Computed values

Ga₂Al₂SbAs₃ in Fmm2, pressurized to 3 GPa; DFT-PBEsol; lattice parameter a: 8.083 Å; b-axis lattice constant: 8.078 Å; unit cell dimension c: 11.40 Å; ρ_calc: 4.819 g/cm^3; avg. NN distance rNN: 2.446 Å; minimum distance from Al to its nearest neighbors: 2.422 Å
fluorite-type nickel disilicide; DFT-PBEsol; bulk modulus B0: 159 GPa
PdCuSn₂ in Pnnm; WC; density of states N(E) averaged over approximately EF ± 0.2 eV: 0.361 states/eV per atom
Mg₅Se₂Te₃ in Cm; DFT-PBEsol (remark: doubtful); hole conductivity effective mass (directional harmonic mean): 0.469 m_0
HfSnSe4 in Cmmm; r2SCAN+rVV10; density of states N(E) averaged over approximately EF ± 0.2 eV: 0.154 states/eV per atom
InAlN₂ in P3m1, +3% uniaxial strain parallel to [0001]; DFT (LDA); hole conductivity effective mass (directional harmonic mean): 0.331 m_0
TaSbO₅ in Amm2; DFT-PBEsol; electron band mass: 0.47 m_0
HfTi₂NiSi₄ in Pm, -0.75% equibiaxial strain in (100); SCAN; density of states N(E) averaged over approximately EF ± 0.2 eV: 0.529 states/eV per atom
zirconium nitride (ZrN) in Fm3̄m, constrained to the TiN lattice; DFT-PBEsol; density of states N(E) averaged over approximately EF ± 0.2 eV: 0.255 states/eV per atom; mean Fermi speed: 12.31 10⁵ m/s
Ga2O3 in R-3; MS2 (remark: doubtful: it includes the strain energy of another functional's geometry); ΔE (vs. C2/m phase): 18.84 meV/atom
AsSbSTe₂ in R3m; DFT (LDA) (remark: without LO-TO splitting); top zone-centre optical mode: 218 cm^-1
HZO (HfZrO₄) in P2₁/c; DFT (LDA); formation energy per atom: -3.92 eV atom⁻¹
Li₂PbNSb in P4/mmm; DFT-PBE; bulk modulus B0: 54 GPa
Ba₄Fe₆WO₁₆ in C2; DFT-r2SCAN; net magnetic moment μ: 0.00 μ_B/atom
RhCuAl in P3m1; DFT (LDA); Fermi-level density of states: 0.439 states/eV per atom; mean Fermi speed: 5.683 10⁵ m/s
barium magnesium niobate (Ba₃MgNb₂O₉) in P3̄m1, pressurized to 10 GPa; optB86b-vdW; volume: 12.8 Å^3/atom [measured: Ba3MgNb2O9 (P-3m1) at ambient pressure: volume 13.64 Å³/atom (diffraction)]